r2SCAN run on Cr3Zn in Pm-3n finished: volume = 14.1 Å³ per atom
r2SCAN run on Al2Hf3N5 in R3m finished: volume = 11.8 Å³ per atom
r2SCAN run on Zn3WO5 in P3 finished: volume = 12.0 Å³ per atom
r2SCAN run on La3Au5Si2 in P-6m2, without spin polarization finished: volume = 23.7 Å³ per atom
r2SCAN run on hafnium sesquioxide in P42/nmc finished: volume = 11.0 Å³ per atom
r2SCAN run on LiCaSb in P4/nmm finished: volume = 25.0 Å³ per atom
r2SCAN run on Au3HSe2O8 in C2/m finished: volume = 17.0 Å³ per atom
r2SCAN run on Al3Si in Cmmm finished: volume = 17.7 Å³ per atom
r²SCAN+rVV10 run on manganese(II) phosphide in Cmcm finished: volume = 13.8 Å³ per atom
r²SCAN+rVV10 run on AgPtSe2 in I41/amd finished: volume = 19.5 Å³ per atom
r²SCAN+U run on BaNi2HfO6 in Cm finished: volume = 12.2 Å³ per atom
r²SCAN+rVV10 run on Bi2SbO2S2F in I4mm finished: volume = 18.2 Å³ per atom
r2SCAN run on BaMn3FeF11 in R3 finished: volume = 14.1 Å³ per atom
r2SCAN run on Pd2C in P-31m finished: volume = 13.3 Å³ per atom
HSE06+D3 run on IrV2O7 in Pa-3 finished: volume = 15.4 Å³ per atom
r²SCAN+D4 run on As2Se3 in Pnma finished: volume = 25.2 Å³ per atom [expt.: As2Se3 (P21/c): volume = 25.93 Å³/atom (diffraction)]
r²SCAN+rVV10 run on Ru2Ag3As5 in Cmc21 finished: volume = 17.3 Å³ per atom
r2SCAN run on AlV2O4 in Fd-3m finished: volume = 10.0 Å³ per atom [expt.: volume = 9.82 Å³/atom (diffraction)]
r2SCAN run on WNF in Imma, without spin polarization finished: volume = 11.9 Å³ per atom
r²SCAN+rVV10 run on Bi2IrVTe6 in R-3m finished: volume = 28.7 Å³ per atom
r2SCAN run on RuNb2O6 in P42/mnm finished: volume = 11.5 Å³ per atom
r²SCAN+rVV10 run on HgGeMoBr6 in P-1 finished: volume = 29.8 Å³ per atom
r²SCAN+rVV10 run on YBiCo2Se5 in Pm finished: volume = 24.1 Å³ per atom
r2SCAN run on Ag2Zn2SiO5 in P-1 finished: volume = 14.0 Å³ per atom